Simulation summary

Task: estimate the r²SCAN result for Li<sub>2</sub>WO<sub>6</sub>Te [P2<sub>1</sub>/c].
Answer: lattice parameter along the a axis 5.390 Å, cell length b 12.977 Å, cell length c 8.507 Å and β 124.83 °

Experiment gives Be2SiO4 (R-3) a = 12.472, c = 8.252 Å (phenacite, 298 K, X-ray diffraction).
Task: estimate the optB88-vdW result for Be2SiO4 [R-3].
Answer: lattice parameter along the a axis 12.539 Å and cell length c 8.299 Å

When Ir2Nd (Fd-3m) is measured, a = 7.605 Å (C15 Cu2Mg type).
Task: estimate the PBE+D3 result for Ir<sub>2</sub>Nd [Fd-3m].
Answer: lattice parameter along the a axis 7.620 Å

Experimentally, BeCl2 (Ibam) has a = 5.285, b = 9.807, c = 5.227 Å (diffraction, on the paper's own axes).
Q: What does HSEsol give for α-BeCl<sub>2</sub>?
A: The lattice parameter along the a axis is 5.654 Å, the cell length b is 10.493 Å and the cell length c is 5.192 Å.

As measured, Al2BeO4 (Pnma) has a = 9.402, b = 5.475, c = 4.426 Å (diffraction, on the paper's own axes).
Q: What does r²SCAN give for olivine-type Al<sub>2</sub>BeO<sub>4</sub>?
A: The lattice parameter along the a axis is 9.409 Å, the cell length b is 5.477 Å and the cell length c is 4.425 Å.

Experimentally, Sc (P63/mmc) has a = 3.308, c = 5.268 Å (alpha, hcp, 298 K).
Q: What does rVV10 give for hcp Sc [P63/mmc]?
A: The lattice parameter along the a axis is 3.306 Å and the cell length c is 5.139 Å.

Experimentally, GeO2 (P3121) has a = 4.987, c = 5.652 Å (alpha-quartz type, 300 K, diffraction).
Q: What does MS2 give for alpha-quartz GeO<sub>2</sub> [P3<sub>1</sub>21]?
A: The lattice parameter along the a axis is 4.979 Å and the cell length c is 5.683 Å.

As measured, BaTm2CuO5 (Pnma) has a = 12.101, b = 5.628, c = 7.079 Å (diffraction, on the paper's own axes).
Task: estimate the PBEsol result for green phase BaTm$_2$CuO$_5$.
Answer: lattice parameter along the a axis 11.939 Å, cell length b 5.559 Å and cell length c 7.003 Å

Experiment gives Tl3AsSe3 (R3m) a = 9.87, c = 7.094 Å (single crystal, single-crystal X-ray diffraction).
Q: What does PBE give for Tl<sub>3</sub>AsSe<sub>3</sub> [R3m]?
A: The lattice parameter along the a axis is 10.249 Å and the cell length c is 7.255 Å.

In experiments on SnSr2S3F2 (Pnma), a = 5.936, b = 18.842, c = 5.949 Å (diffraction, on the paper's own axes).
Q: What does PBE give for SnSr<sub>2</sub>S<sub>3</sub>F<sub>2</sub> [Pnma]?
A: The lattice parameter along the a axis is 6.012 Å, the cell length b is 19.099 Å and the cell length c is 6.031 Å.

In the lab, CaCl2 (Pnnm) shows a = 6.24, c = 4.2 Å (on the paper's own axes).
Q: What does vdW-DF2 give for orthorhombic CaCl<sub>2</sub> [Pnnm]?
A: The lattice parameter along the a axis is 6.287 Å, the cell length b is 6.589 Å and the cell length c is 4.201 Å.

Experimentally, CdTbCsSe3 (Cmcm) has a = 4.261, b = 15.832, c = 11.11 Å (153 K, diffraction, on the paper's own axes).
Q: What does revPBE give for CdTbCsSe<sub>3</sub> [Cmcm]?
A: The lattice parameter along the a axis is 4.367 Å, the cell length b is 16.820 Å and the cell length c is 11.373 Å.

When Ga2HgSe4 (I-4) is measured, a = 5.715, c = 10.78 Å (defect chalcopyrite, 298 K).
Q: What does PBEsol give for defect chalcopyrite Ga<sub>2</sub>HgSe<sub>4</sub>?
A: The lattice parameter along the a axis is 5.724 Å and the cell length c is 10.810 Å.

Q: What does optB88-vdW give for GaCl<sub>3</sub> [C2/m]?
A: The lattice parameter along the a axis is 11.877 Å, the cell length b is 6.830 Å, the cell length c is 6.926 Å and the β is 125.20 °.

As measured, Cu2O5S (C2/m) has a = 9.355, b = 6.312, c = 7.628 Å (monoclinic dolerophanite, C2/m setting, x-ray diffraction, on the paper's own axes).
Q: What does rev-vdW-DF2 give for dolerophanite (Cu<sub>2</sub>O<sub>5</sub>S)?
A: The lattice parameter along the a axis is 9.362 Å, the cell length b is 6.361 Å, the cell length c is 7.691 Å and the β is 122.33 °.

When TiRh (P4/mmm) is measured, a = 2.951, c = 3.354 Å (diffraction).
Q: What does r2SCAN+D3 give for TiRh [P4/mmm]?
A: The lattice parameter along the a axis is 2.929 Å and the cell length c is 3.376 Å.

Experiment gives Y (P63/mmc) a = 3.67 Å (hcp, 99.5% pure).
Q: What does r2SCAN+D4 give for hcp Y?
A: The lattice parameter along the a axis is 3.631 Å and the cell length c is 5.861 Å.

In experiments on NiF2 (P42/mnm), a = 4.65, c = 3.083 Å (rutile).
Task: estimate the PBE+D3 result for rutile-type NiF<sub>2</sub> (remark: D3 may have made this false).
Answer: lattice parameter along the a axis 4.687 Å and cell length c 3.087 Å

In experiments on FeSi (P213), a = 4.483 Å (B20).
Task: estimate the r2SCAN+rVV10 result for ε-FeSi [P213].
Answer: lattice parameter along the a axis 4.435 Å

When SrSO4 (Pnma) is measured, a = 8.36, b = 5.352, c = 6.858 Å (diffraction, on the paper's own axes).
Q: What does revPBE give for celestine (SrSO<sub>4</sub>)?
A: The lattice parameter along the a axis is 8.568 Å, the cell length b is 5.565 Å and the cell length c is 7.070 Å.

Q: What does MS2 give for GaHfPd<sub>2</sub> [Fm-3m]?
A: The lattice parameter along the a axis is 6.337 Å.

Experiment gives HgBaSe2 (Pmc21) a = 4.358, b = 14.881, c = 7.59 Å (153 K, diffraction, on the paper's own axes).
Task: estimate the optB88-vdW result for HgBaSe<sub>2</sub> [Pmc2<sub>1</sub>].
Answer: lattice parameter along the a axis 4.410 Å, cell length b 14.991 Å and cell length c 7.660 Å

As measured, Fe5Tb3O12 (Ia-3d) has a = 12.436 Å (garnet, 298 K).
Task: estimate the HSEsol result for TbIG (Fe<sub>5</sub>Tb<sub>3</sub>O<sub>12</sub>).
Answer: lattice parameter along the a axis 12.285 Å

In the lab, GaYBa2Te5 (Cmc21) shows a = 4.441, b = 20.035, c = 14.053 Å (153 K, diffraction, on the paper's own axes).
Task: estimate the PBE result for GaYBa<sub>2</sub>Te<sub>5</sub> [Cmc2<sub>1</sub>].
Answer: lattice parameter along the a axis 4.500 Å, cell length b 20.562 Å and cell length c 14.208 Å